Computed values

- Hf$_5$Sn$_3$ (space group No. 193): r2SCAN+rVV10 cohesive energy 5.95 eV per atom
- CsCl-type ZrIr: revTPSS volume 17.6 Å³ per atom; vs experimental value: volume = 18.26 Å³/atom (diffraction)
- rhombohedral Bi2Te3 (space group R-3m): PBE highest phonon at Γ with LO-TO splitting 137 cm⁻¹
- Ca3Al2Si3O12 (space group Ia-3d): MS2 formation energy -3.12 eV per atom; vs experimental value: formation enthalpy = -6632.8 kJ/mol (grossular, 298 K, calorimetry)
- rock-salt GdAs: BEEF-vdW spin moment of Gd 6.93 μB
- B33 ZrNi: AM05 longitudinal speed of sound 5.09 km/s, transverse speed of sound 2.21 km/s, Debye temperature 287 K; vs experimental value: Debye temperature = 270 K (CrB type)
- Ag$_8$SiS$_6$ (space group No. 33): r2SCAN+rVV10 (remark: it relaxed far from the starting structure) volume 19.3 Å³ per atom; vs experimental value: volume = 19.59 Å³/atom (diffraction)
- monoclinic GeP: HSE06 (remark: it relaxed far from the starting structure) lattice constant a 17.300 Å, lattice constant b 3.625 Å, lattice constant c 10.067 Å, cell angle β 111.21 degrees; vs experimental value: a = 15.14, b = 3.638, c = 9.19 Å (on the paper's own axes)